Simulation summary

crystal	symmetry	case	functional	V/N [Å³ per atom]	measured
antiperovskite Cr3GaN	Pm-3m	-	GGA-PBEsol	10.8	-
CdHgS2	R3m	-	r²SCAN	25.7	-
tetragonal ordered In2.5Ga0.5S4	I-4	uniaxial [110] strain of +1%	GGA-PBEsol	22.9	-
tetragonal MgCu2GeTe4	I-42m	+1.5% (001) biaxial strain	MACE-MPA-0 (machine-learned potential)	29.7	-
TiAl3-type Pd3In	I4/mmm	+2% biaxial strain in the (110) plane	SOGGA	15.8	-
tetragonal TiAgZnCd	P4mm	-	HSE	17.3	-
C15 NbCo2	Fd-3m	uniaxial [111] strain of +3%	SevenNet-0 (machine-learned potential)	12.9	unstrained NbCo2 (Fd-3m): volume = 12.95 Å³/atom (diffraction)
KLaSn2O6	C2/m	-	MACE-MPA-0 (machine-learned potential)	19.0	-
orthorhombic Ta2Au3	Fmmm	-	GGA-PBEsol	17.0	-
open-framework Si (Si24)	Cmcm	-0.5% biaxial strain in the (010) plane	r²SCAN	21.5	unstrained Si (Fd-3m): volume = 20.02 Å³/atom (300 K, diffraction)
triclinic NbTe2Br2	P-1	-	r²SCAN+D3(BJ)	29.5	-
tetragonal Zr4Ta4HgAu3	I4mm	-	GGA-PBEsol	18.9	-
RuPSe	P21/c	-	PET-OMAD-S (machine-learned potential)	16.0	-
LaCo4Al3	R-3m	-	r²SCAN	14.4	-
rhombohedral LiCaBr3	R3c	-	HSE	28.3	-
cubic FePd7	Fm-3m	-	GGA-PBEsol	14.3	-
In3SnPb2Sb3	R3	-	r²SCAN	30.4	-
rhombohedral CoPt3Al4	R3	1.5 GPa	PET-OMat-S (machine-learned potential)	14.1	-
tetragonal CaAl2Se4	I422	-	GGA-PBEsol	24.4	-
tetragonal cadmium diarsenide (CdAs2)	I4122	-	r²SCAN	25.5	-
rhombohedral ErTlSe2	R-3m	-	HSE	28.9	-
trigonal ordered Mg0.25Hg0.125Zn0.625Se	P3m1	-	SevenNet-0 (machine-learned potential)	25.3	-
Zn4Si3GeN8	P1	-	GGA-PBEsol	10.5	-
tetragonal ZrSnO4	I41md	-	r²SCAN	12.5	-
trigonal MgLaAg2Ga2	P-3m1	-	r²SCAN+D3(BJ)	20.7	-
gamma-Si3N4	Fd-3m	+1.5% uniaxial strain along [111]	LAK	8.4	unstrained Si3N4 (P63/m): volume = 10.39 Å³/atom (200 K, diffraction)
trigonal CaCd2As2	P-3m1	-	DFT-LDA	22.6	volume = 23.99 Å³/atom (diffraction)
monoclinic Pb2SnSeS2	C2/c	-	vdW-DF-cx	26.8	-
PdNiCuSi	I-4m2	-	DFT-LDA	11.7	-
orthorhombic manganese(II) telluride (MnTe)	Cmc21	-	r²SCAN	31.5	MnTe (P63/mmc): volume = 25.70 Å³/atom (300 K, diffraction)
orthorhombic ordered Cd0.75Zn0.25Te	Amm2	-	r²SCAN	33.5	-
monoclinic ordered GeS0.5Te0.5	Cm	-	WC	22.7	-